Calculated properties

| Formula | Space group | System | Theory | Remark | Result | experimental value |
|---|---|---|---|---|---|---|
| ZnSe(11-20) surface | R3m, no. 160 | 9.9 Å thick film | HSEsol | - | ionization potential 6.42 eV | ZnSe (phase not stated): ionisation energy 6.82 eV (photothreshold) |
| CaF2-type PtGa2 | - | - | DFT (PBEsol) | - | atomic volume 17.4 Å³ per atom | volume 17.21 Å³/atom (diffraction) |
| pyrochlore Sc2Mn2O7 | - | bismuth incorporated on the manganese sublattice (BiMn), substitution level 1/8 | DFT (r2SCAN) | - | calculated widest gap in the density of states around E_F 0.538 eV; calculated HOMO-LUMO energy gap ΔE_HL 0.437 eV | - |
| YbAgGe | P-62m, no. 189 | - | TM | - | atomic volume 19.9 Å³ per atom | volume 19.81 Å³/atom (diffraction) |
| ordered ZnS0.625Se0.25Te0.125 | P3m1, no. 156 | neutral selenium vacancy (VSe) (site 1 of 2), 48 atoms per supercell | DFT (r2SCAN) | - | mean outward NN displacement Δr around the defect -0.321 Å; largest host-atom relaxation distance 0.656 Å | - |
| TaRuCo2 | I4/mmm, no. 139 | neutral tantalum vacancy (VTa), 32 atoms per supercell | DFT (r2SCAN) | - | near-Fermi-level density of states (DOS, window half-width ≈ 0.4 eV) 1.119 states/eV per atom | - |
| Sc6IrCo5 | Cmmm | (010) surface, 13.1 Å film | vdW-DF-cx | - | total magnetic moment per atom 0.07 μB per atom | - |
| Zr4Ru7Si6 | Im-3m | Hf substituting for Zr, 1 in 8 | DFT (r2SCAN) | - | cell parameter a 8.022 Å; average distance from the dopant site to its 12 nearest neighbors 2.850 Å; relative variation of the volume per atom -0.165 % | - |
| ScAgSn(10-10) surface | P6_3mc, no. 186 | 11.8 Å thick film | DFT (r2SCAN) | - | calculated bandgap energy 0.00 eV | - |
| CaCu4P2 | R-3m, no. 166 | - | r2SCAN+rVV10 | - | near-Fermi-level density of states (DOS, window half-width ≈ 0.4 eV) 0.182 states/eV per atom | - |
| SrCa2Mg9 | R-3m, no. 166 | - | DFT (PBEsol) | - | cell parameter a 6.213 Å; c lattice constant 29.58 Å | - |
| Nb6WPt | I4/mmm, no. 139 | - | DFT (LDA) | doubtful: it includes the strain energy of another functional's geometry | heat of formation -0.15 eV per atom | - |